Simulation summary

Bi2Se2Te (R3m) by PET-OMAD-S+D3(BJ) (machine-learned potential) -> average volume per atom 28.1 Å3/atom; vs expt.: Bi2Se2Te (R-3m): volume = 29.43 Å³/atom (diffraction)
In2Ga5N5Sb2 (R3m) by DFT (r2SCAN) -> average volume per atom 16.5 Å3/atom
K2NiF4-type dicalcium germanate (I4/mmm) by PET-OMat-S (machine-learned potential) -> average volume per atom 12.1 Å3/atom; vs expt.: Ca2GeO4 (Pnma): volume = 14.46 Å³/atom (295 K, diffraction)
TiFe2In (P4/mmm) by MACE-MPA-0 (machine-learned potential) -> average volume per atom 14.4 Å3/atom
tetragonal calcium disilicide by DFT (r2SCAN) -> average volume per atom 20.5 Å3/atom; vs expt.: CaSi2 (P-3m1): volume = 22.25 Å³/atom (diffraction)
FeB-type hafnium monosilicide by DFT (r2SCAN) -> average volume per atom 16.9 Å3/atom; vs expt.: volume = 16.97 Å³/atom (diffraction)
AgLi4 (I4/m) by DFT (PBEsol) -> average volume per atom 16.7 Å3/atom
CuPN2 (I-42d), +1.2% biaxial strain in the (001) plane by DFT (r2SCAN) -> average volume per atom 9.7 Å3/atom
Cu3Pt5 (P4/mmm) by DFT (PBEsol) -> average volume per atom 13.7 Å3/atom
GeGaBiSe (P3m1) by BEEF-vdW -> average volume per atom 30.4 Å3/atom
Nb3AlN2 (P63/mmc), -3% biaxial strain in the (0001) plane by DFT (PBEsol) -> average volume per atom 12.7 Å3/atom
MnAu8Cu2 (C2/m), -1.5% biaxial strain in the (100) plane by PET-OMat-S (machine-learned potential) -> average volume per atom 16.5 Å3/atom